First-principles data

| Formula | Symmetry | Case | measured | Theory | Remark | Volume per atom [A^3/atom] |
|---|---|---|---|---|---|---|
| SrCu₂SiS₄ | P-42c | at 6 GPa | - | DFT-HSE06 | - | 19.9 |
| Ba₂VInAl₂S₈ | P-42m | - | - | DFT (LDA) | - | 24.8 |
| B2 CoGa | Pm-3m | at 15 GPa | CoGa (Pm-3m) at ambient pressure: volume 11.98 Å³/atom (diffraction) | HISS | - | 10.5 |
| Fr₃RbCu₄ | Pmmm | - | - | r2SCAN0 | - | 42.3 |
| Hg₃Zn₂CdS₃Se₃ | Cm | - | - | DFT-PBEsol | - | 24.8 |
| CrIr₂Rh | P4/mmm | - | - | PET-OMat-S (machine-learned potential) | - | 13.8 |
| In₂Se | Fmm2 | at 6 GPa | - | DFT-PBEsol | - | 21.8 |
| Rh3Zn | Imm2 | +0.75% biaxial strain in the (100) plane | - | DFT-r2SCAN | - | 13.8 |
| Au2CoSn | F-43m | - | - | DFT-r2SCAN | - | 17.6 |
| NaBiZr2O6 | C2/m | - | - | DFT-r2SCAN | - | 16.5 |
| Cd3ZnSSe3 | P3m1 | - | - | Stillinger-Weber (force field) | - | 25.5 |
| CdGa₂ | I4/mmm | - | - | r2SCAN+SOC | - | 19.3 |
| epsilon-Bi₂O₃ | - | -3.6% (001) biaxial strain | unstrained Bi2O3 (Pccn): volume 17.62 Å³/atom (293 K, diffraction) | CHGNet 0.3.0 (machine-learned potential) | doubtful: it relaxed to a cell whose proportions differ from the given one's by over 8% | 18.8 |
| C₂N₂S₃ | Pnma | at 8 GPa | C2N2S3 (Pnma) at ambient pressure: volume 20.20 Å³/atom (diffraction) | optPBE-vdW | - | 14.8 |
| VCr₂AlB₄ | Pmmm | - | - | MS1 | - | 8.7 |
| wolframite-type GaTaO₄ | - | +2% (001) biaxial strain | - | MACE-MPA-0+D3(BJ) (machine-learned potential) | - | 11.1 |
| CaO | P6₃/mmc | - | CaO (Fm-3m): volume 13.92 Å³/atom (298 K, diffraction) | DFT-PBEsol | - | 13.6 |
| La₄BiTe₃ | Cmmm | - | - | DFT-PBEsol | - | 33.3 |
| SrHfTeO6 | P312 | - | - | DFT-PBEsol | - | 14.7 |
| MgCr₅Te₈ | F-43m | - | - | DFT-PBEsol | - | 26.3 |
| PtCoAl | Pnma | - | - | DFT-r2SCAN | doubtful | 13.5 |
| Hf4CN | I-4m2 | - | - | DFT-PBEsol | - | 15.7 |
| Cu3Te2 | Cmcm | - | - | DFT-PBEsol | - | 18.2 |
| W3GaC2 | P63/mmc | - | - | DFT-PBEsol | - | 12.2 |
| C₈H₆BrN₃O₂ | P-1 | +1.2% (001) biaxial strain | unstrained C8H6BrN3O2 (P-1): volume 11.27 Å³/atom (298 K, diffraction) | r2SCAN+D3(BJ) | - | 10.9 |
| ordered Mg₀.₅Cd₀.₂₅Zn₀.₂₅S | P3m1 | +1.2% (0001) biaxial strain | - | DFT-r2SCAN | - | 22.8 |
| ordered La₄AsSbSe₀.₅S₁.₅ | C2/m | - | - | HISS | - | 29.0 |
| Al3N2As | I-4m2 | -0.75% biaxial strain in the (001) plane | - | DFT-r2SCAN | - | 13.6 |
| KYbBr₃ | Pm-3m | +1.5% (111) biaxial strain | - | DFT-HSE06 | - | 36.4 |
| Pd₃Pt₃Ge₈ | P2/m | P2/m-ordered, unlike-pair fraction 100% | - | DFT-r2SCAN | - | 17.5 |
| Co₂BC₃ | Fmmm | - | - | DFT-r2SCAN | doubtful | 7.9 |
| MgHfTiAg | P4mm | - | - | PET-MAD-S 1.6 (machine-learned potential) | - | 19.3 |